Calculated properties

## NiAu2Sb6 (P-31m, trigonal)
DFT-r2SCAN results
unit-cell edge length a: 6.862 Å
c-axis length: 5.465 Å

## TiS3 (Cmcm), sheet, 3 layers
HSE06+D3 results
calculated electronic band gap: 1.02 eV
observed: bulk TiS3 (P21/m): band gap = 1.3 eV

## AgCu2SbSe4 (I-42m, tetragonal)
BEEF-vdW results
N(E) within ~0.4 eV of EF: 0.282 states/eV per atom

## rocksalt CaO (Fm-3m, cubic)
WC results
calculated largest energy gap near the Fermi level: 3.479 eV
calculated highest occupied to lowest unoccupied eigenvalue gap: 3.479 eV
observed: band gap = 7.0 eV

## SrRuOsO6 (P312, trigonal)
DFT-HSE06 results
remark: doubtful
calculated electronic band gap: 1.06 eV

## FeCu2Al4 (101) surface (I4/mmm, tetragonal), thickness t = 11.5 Å
WC results
N(E) within ~0.2 eV of EF: 0.448 states/eV per atom

## LaNi2Ga (P6_3/mmc, hexagonal)
DFT-PBEsol results
elastic stiffness constant C33: 128.3 GPa
elastic stiffness constant C44: 24.98 GPa
νH: 0.319
polycrystalline P-wave velocity: 4.330 km/s
transverse elastic wave velocity in the polycrystal: 2.231 km/s
θD from the mean sound velocity: 285.4 K

## Fe3CoPdNi3 (Pmm2, orthorhombic)
PBEsol+DMFT results
largest paramagnetic-state d-shell local moment at long times: 2.586 μ_B
largest instantaneous d-shell magnetic moment: 2.782 μ_B

## Pb2CdSe3 (Immm, orthorhombic)
vdW-DF-C09 results
atomic volume: 26.9 Å^3/atom

## NiAgCu2Al6 (Cm), neutral Ag-on-Al antisite (site 3 of 6), 30-atom cell
DFT-PBEsol results
N(E) within ~0.4 eV of EF: 0.226 states/eV per atom

## La3InSn3 (P-1)
DFT-HSE06 results
N(E) within ~0.4 eV of EF: 0.531 states/eV per atom

## RhIr2Te6 (C2/m), (110) surface, 7.9 Å film
TASK results
work function Φ: 4.90 eV